First-principles data

ordered Hf0.5Ti0.5O2 (space group I-4m2, No. 119)
functional: SevenNet-l3i5 (machine-learned potential)
volume: 13.0 Å³/atom

PdAu3 (space group Fm-3m, No. 225)
functional: PET-MAD-S 1.6 (machine-learned potential)
volume: 17.2 Å³/atom

AuAg (space group Pmmn, No. 59)
functional: PBEsol
volume: 16.8 Å³/atom

FeB-type TiSi
functional: LDA
volume: 14.2 Å³/atom

ferroelectric LiNbO3 (space group R3c, No. 161)
functional: PET-OMat-S (machine-learned potential)
volume: 11.1 Å³/atom
experiment: volume 10.62 Å³/atom (293 K, diffraction)

ordered RuP0.5Sb0.5 (space group Pmn2_1, No. 31)
functional: MACE-MPA-0 (machine-learned potential)
volume: 15.8 Å³/atom

GeSi5 (space group Imm2, No. 44)
functional: PET-OMAD-S (machine-learned potential)
volume: 20.4 Å³/atom

RhTe2 (space group Pa-3)
functional: MACE-MPA-0 (machine-learned potential)
volume: 23.1 Å³/atom
experiment: volume 22.27 Å³/atom (diffraction)

SnGe3Se4 (space group P21/m)
functional: rev-vdW-DF2
volume: 24.6 Å³/atom

GaAl5N6 (space group P31m, No. 157)
functional: PET-OMAD-S (machine-learned potential)
volume: 10.6 Å³/atom

CoNiIrSi6 (space group Imm2, No. 44)
functional: r2SCAN
volume: 13.5 Å³/atom

ClF3 (space group Cmc21)
functional: rev-vdW-DF2
volume: 14.6 Å³/atom
experiment: ClF3 (P21/c): volume 16.09 Å³/atom (diffraction)

HfSnS4 (space group I-4m2, No. 119)
functional: PET-OMat-S (machine-learned potential)
volume: 26.1 Å³/atom

MnAsO3 (space group R3m)
functional: PET-OMat-S (machine-learned potential)
volume: 13.6 Å³/atom

HfTi2Nb3N6 (space group Pmm2, No. 25)
functional: PBE
volume: 10.6 Å³/atom

HfTi2 (space group C2/m, No. 12)
functional: LDA
volume: 17.7 Å³/atom

Si2CGe (space group R3m, No. 160)
functional: MACE-MPA-0 (machine-learned potential)
volume: 14.8 Å³/atom

ordered CoNiHf0.5Zr0.5Si2 (space group C222, No. 21)
functional: MACE-MPA-0 (machine-learned potential)
volume: 13.6 Å³/atom

Co2HfSi2 (space group I4/mmm, No. 139)
functional: PBE
volume: 13.3 Å³/atom

NaW7 (space group P-4m2, No. 115)
functional: PBE
volume: 16.5 Å³/atom

Cs3Sr2PbCl9 (space group P-3m1, No. 164)
functional: r2SCAN
volume: 36.6 Å³/atom

AuZn (space group R-3m)
functional: SevenNet-l3i5 (machine-learned potential)
volume: 16.3 Å³/atom
experiment: AuZn (Pm-3m): volume 15.48 Å³/atom (diffraction)

ordered Al0.75Ga0.25N (space group Pm-3m, No. 221)
functional: PET-OMat-S (machine-learned potential)
volume: 8.8 Å³/atom

chalcopyrite CuAlSe2 (space group I-42d, No. 122)
functional: vdW-DF-C09
volume: 22.0 Å³/atom
experiment: volume 21.54 Å³/atom (diffraction)